With r2SCAN, we obtain for LaPt3Ge2 (P63/mmc) a plasma frequency of 5.15 eV, a rms Fermi velocity of 6.39 ×10⁵ m/s, a resistivity times mean free path of 12.8 ×10⁻¹⁶ Ω m², a lowest plasma frequency of 3.06 eV, a highest plasma frequency of 5.92 eV and a resistivity times mean free path along best axis of 10.1 ×10⁻¹⁶ Ω m². With r2SCAN, we obtain for BaSn (Cmcm) a plasma frequency of 1.67 eV, a rms Fermi velocity of 4.15 ×10⁵ m/s, a resistivity times mean free path of 81.3 ×10⁻¹⁶ Ω m², a lowest plasma frequency of 0.79 eV, a highest plasma frequency of 2.23 eV and a resistivity times mean free path along best axis of 49.9 ×10⁻¹⁶ Ω m². Calculations on La6Ir2In (C2/m) with r2SCAN yield a plasma frequency of 2.53 eV, a rms Fermi velocity of 3.26 ×10⁵ m/s, a resistivity times mean free path of 26.8 ×10⁻¹⁶ Ω m², a lowest plasma frequency of 2.24 eV, a highest plasma frequency of 2.77 eV and a resistivity times mean free path along best axis of 22.4 ×10⁻¹⁶ Ω m². With r2SCAN, we obtain for YAu6Ga (C2/m) a plasma frequency of 4.86 eV, a rms Fermi velocity of 7.65 ×10⁵ m/s, a resistivity times mean free path of 16.7 ×10⁻¹⁶ Ω m², a lowest plasma frequency of 3.89 eV, a highest plasma frequency of 5.38 eV and a resistivity times mean free path along best axis of 14.3 ×10⁻¹⁶ Ω m². Calculations on Pd4Cu3Au (Pmma) with r2SCAN yield a plasma frequency of 4.83 eV, a rms Fermi velocity of 4.95 ×10⁵ m/s, a resistivity times mean free path of 12.3 ×10⁻¹⁶ Ω m², a lowest plasma frequency of 4.27 eV, a highest plasma frequency of 5.33 eV and a resistivity times mean free path along best axis of 8.92 ×10⁻¹⁶ Ω m². Calculations on SrEuAu2Sb2 (P-3m1) with r²SCAN+rVV10 yield a plasma frequency of 1.34 eV, a rms Fermi velocity of 4.10 ×10⁵ m/s, a resistivity times mean free path of 126 ×10⁻¹⁶ Ω m², a lowest plasma frequency of 0.38 eV, a highest plasma frequency of 1.62 eV and a resistivity times mean free path along best axis of 86.6 ×10⁻¹⁶ Ω m². With r2SCAN, we obtain for yttrium dialuminide (YAl2) (P63/mmc) a plasma frequency of 2.87 eV, a rms Fermi velocity of 3.63 ×10⁵ m/s, a resistivity times mean free path of 22.8 ×10⁻¹⁶ Ω m², a lowest plasma frequency of 1.99 eV, a highest plasma frequency of 3.22 eV and a resistivity times mean free path along best axis of 18.7 ×10⁻¹⁶ Ω m². Calculations on YPt3O6 (Cmmm) with r2SCAN yield a plasma frequency of 2.14 eV, a rms Fermi velocity of 2.64 ×10⁵ m/s, a resistivity times mean free path of 33.6 ×10⁻¹⁶ Ω m², a lowest plasma frequency of 0.95 eV, a highest plasma frequency of 3.37 eV and a resistivity times mean free path along best axis of 14.5 ×10⁻¹⁶ Ω m². With r2SCAN, we obtain for Y3PtO (Cmcm) a plasma frequency of 2.47 eV, a rms Fermi velocity of 2.73 ×10⁵ m/s, a resistivity times mean free path of 23.7 ×10⁻¹⁶ Ω m², a lowest plasma frequency of 1.44 eV, a highest plasma frequency of 3.26 eV and a resistivity times mean free path along best axis of 14.1 ×10⁻¹⁶ Ω m². With r2SCAN, we obtain for ZrRh3Si2 (C2/m) a plasma frequency of 2.62 eV, a rms Fermi velocity of 2.85 ×10⁵ m/s, a resistivity times mean free path of 22.2 ×10⁻¹⁶ Ω m², a lowest plasma frequency of 1.80 eV, a highest plasma frequency of 3.04 eV and a resistivity times mean free path along best axis of 16.7 ×10⁻¹⁶ Ω m². Calculations on Cu5Zn8 (I-43m) with r2SCAN yield a plasma frequency of 5.87 eV, a rms Fermi velocity of 11.3 ×10⁵ m/s and a resistivity times mean free path of 17.0 ×10⁻¹⁶ Ω m². Calculations on Ca3Ag4In (P4/mmm) with r2SCAN yield a plasma frequency of 4.74 eV, a rms Fermi velocity of 6.42 ×10⁵ m/s, a resistivity times mean free path of 14.8 ×10⁻¹⁶ Ω m², a lowest plasma frequency of 4.49 eV, a highest plasma frequency of 5.20 eV and a resistivity times mean free path along best axis of 11.5 ×10⁻¹⁶ Ω m². With r2SCAN, we obtain for Au12Zn6In (R-3) a plasma frequency of 6.66 eV, a rms Fermi velocity of 10.6 ×10⁵ m/s, a resistivity times mean free path of 12.4 ×10⁻¹⁶ Ω m², a lowest plasma frequency of 6.39 eV, a highest plasma frequency of 7.18 eV and a resistivity times mean free path along best axis of 10.5 ×10⁻¹⁶ Ω m². Calculations on BaTeSe2 (C222) with r²SCAN+rVV10 yield a plasma frequency of 3.52 eV, a rms Fermi velocity of 9.73 ×10⁵ m/s, a resistivity times mean free path of 39.1 ×10⁻¹⁶ Ω m², a lowest plasma frequency of 0.30 eV, a highest plasma frequency of 5.62 eV and a resistivity times mean free path along best axis of 15.5 ×10⁻¹⁶ Ω m². Calculations on CoPtBe2 (Fm-3m) with r2SCAN yield a plasma frequency of 5.78 eV, a rms Fermi velocity of 7.60 ×10⁵ m/s and a resistivity times mean free path of 11.6 ×10⁻¹⁶ Ω m². Calculations on ScMnB4 (P6/mmm) with r2SCAN yield a plasma frequency of 4.88 eV, a rms Fermi velocity of 5.46 ×10⁵ m/s, a resistivity times mean free path of 11.8 ×10⁻¹⁶ Ω m², a lowest plasma frequency of 4.44 eV, a highest plasma frequency of 5.08 eV and a resistivity times mean free path along best axis of 11.2 ×10⁻¹⁶ Ω m². With r2SCAN, we obtain for Ca8MgN4 (I4/m) a plasma frequency of 2.20 eV, a rms Fermi velocity of 4.40 ×10⁵ m/s, a resistivity times mean free path of 47.4 ×10⁻¹⁶ Ω m², a lowest plasma frequency of 0.54 eV, a highest plasma frequency of 3.74 eV and a resistivity times mean free path along best axis of 16.7 ×10⁻¹⁶ Ω m². With r2SCAN, we obtain for Fe2Al (C2/m) a plasma frequency of 5.31 eV, a rms Fermi velocity of 5.28 ×10⁵ m/s, a resistivity times mean free path of 11.7 ×10⁻¹⁶ Ω m², a lowest plasma frequency of 4.85 eV, a highest plasma frequency of 5.58 eV and a resistivity times mean free path along best axis of 10.3 ×10⁻¹⁶ Ω m². With r2SCAN, we obtain for Nb2PdGa (P4/mmm) a plasma frequency of 5.85 eV, a rms Fermi velocity of 5.83 ×10⁵ m/s, a resistivity times mean free path of 9.23 ×10⁻¹⁶ Ω m², a lowest plasma frequency of 4.80 eV, a highest plasma frequency of 6.31 eV and a resistivity times mean free path along best axis of 7.95 ×10⁻¹⁶ Ω m². Calculations on Ba2MgAg2 (C2/m) with r2SCAN yield a plasma frequency of 2.62 eV, a rms Fermi velocity of 3.77 ×10⁵ m/s, a resistivity times mean free path of 28.9 ×10⁻¹⁶ Ω m², a lowest plasma frequency of 2.30 eV, a highest plasma frequency of 2.91 eV and a resistivity times mean free path along best axis of 24.4 ×10⁻¹⁶ Ω m². Calculations on HfTiB4 (P6/mmm) with r2SCAN yield a plasma frequency of 4.18 eV, a rms Fermi velocity of 7.53 ×10⁵ m/s, a resistivity times mean free path of 22.2 ×10⁻¹⁶ Ω m², a lowest plasma frequency of 3.78 eV, a highest plasma frequency of 4.37 eV and a resistivity times mean free path along best axis of 19.9 ×10⁻¹⁶ Ω m². With r2SCAN, we obtain for Sr2Pt5Si4 (Fmmm) a plasma frequency of 3.87 eV, a rms Fermi velocity of 4.81 ×10⁵ m/s, a resistivity times mean free path of 17.4 ×10⁻¹⁶ Ω m², a lowest plasma frequency of 2.82 eV, a highest plasma frequency of 5.31 eV and a resistivity times mean free path along best axis of 10.7 ×10⁻¹⁶ Ω m². Calculations on palladium silicide (Pd2Si) (R-3m) with r2SCAN yield a plasma frequency of 6.14 eV, a rms Fermi velocity of 10.0 ×10⁵ m/s, a resistivity times mean free path of 13.3 ×10⁻¹⁶ Ω m², a lowest plasma frequency of 5.69 eV, a highest plasma frequency of 6.35 eV and a resistivity times mean free path along best axis of 12.7 ×10⁻¹⁶ Ω m². When Pd2Si (P-62m) is measured, the plasma energy is 2.8 eV (Drude fit to optical constants). With r²SCAN+rVV10, we obtain for CuMnSn2Te5 (Cmc21) a plasma frequency of 2.32 eV, a rms Fermi velocity of 3.43 ×10⁵ m/s, a resistivity times mean free path of 33.5 ×10⁻¹⁶ Ω m², a lowest plasma frequency of 1.81 eV, a highest plasma frequency of 3.00 eV and a resistivity times mean free path along best axis of 20.1 ×10⁻¹⁶ Ω m². With r2SCAN, we obtain for SrMgZn (P4/nmm) a plasma frequency of 4.94 eV, a rms Fermi velocity of 6.54 ×10⁵ m/s, a resistivity times mean free path of 13.8 ×10⁻¹⁶ Ω m², a lowest plasma frequency of 2.69 eV, a highest plasma frequency of 5.74 eV and a resistivity times mean free path along best axis of 10.2 ×10⁻¹⁶ Ω m². Calculations on Fe5Co (P-1) with r2SCAN yield a plasma frequency of 6.17 eV, a rms Fermi velocity of 5.59 ×10⁵ m/s, a resistivity times mean free path of 9.31 ×10⁻¹⁶ Ω m², a lowest plasma frequency of 5.97 eV, a highest plasma frequency of 6.36 eV and a resistivity times mean free path along best axis of 8.76 ×10⁻¹⁶ Ω m². Calculations on Ba2Sr6Ni (Fm-3m) with r2SCAN yield a plasma frequency of 1.81 eV, a rms Fermi velocity of 2.95 ×10⁵ m/s, a resistivity times mean free path of 48.5 ×10⁻¹⁶ Ω m² and a spin polarisation of current of -8 %. Calculations on Ca3Ni8Zn (R3m) with r2SCAN yield a plasma frequency of 2.48 eV, a rms Fermi velocity of 2.23 ×10⁵ m/s, a resistivity times mean free path of 20.2 ×10⁻¹⁶ Ω m², a lowest plasma frequency of 2.01 eV, a highest plasma frequency of 2.69 eV and a resistivity times mean free path along best axis of 17.8 ×10⁻¹⁶ Ω m². Calculations on YMgAl4 (P-3m1) with r2SCAN yield a plasma frequency of 3.95 eV, a rms Fermi velocity of 5.30 ×10⁵ m/s, a resistivity times mean free path of 18.2 ×10⁻¹⁶ Ω m², a lowest plasma frequency of 3.66 eV, a highest plasma frequency of 4.09 eV and a resistivity times mean free path along best axis of 16.9 ×10⁻¹⁶ Ω m². With r2SCAN, we obtain for Ca8Pt2Ag (Cm) a plasma frequency of 2.61 eV, a rms Fermi velocity of 3.25 ×10⁵ m/s, a resistivity times mean free path of 25.5 ×10⁻¹⁶ Ω m², a lowest plasma frequency of 2.50 eV, a highest plasma frequency of 2.71 eV and a resistivity times mean free path along best axis of 23.8 ×10⁻¹⁶ Ω m². With r2SCAN, we obtain for HfNb2Be9 (R-3m) a plasma frequency of 3.19 eV, a rms Fermi velocity of 3.66 ×10⁵ m/s, a resistivity times mean free path of 19.5 ×10⁻¹⁶ Ω m², a lowest plasma frequency of 2.86 eV, a highest plasma frequency of 3.34 eV and a resistivity times mean free path along best axis of 17.5 ×10⁻¹⁶ Ω m². With r2SCAN, we obtain for ScZnGa (P-6m2) a plasma frequency of 5.14 eV, a rms Fermi velocity of 5.65 ×10⁵ m/s, a resistivity times mean free path of 11.1 ×10⁻¹⁶ Ω m², a lowest plasma frequency of 4.83 eV, a highest plasma frequency of 5.71 eV and a resistivity times mean free path along best axis of 8.93 ×10⁻¹⁶ Ω m².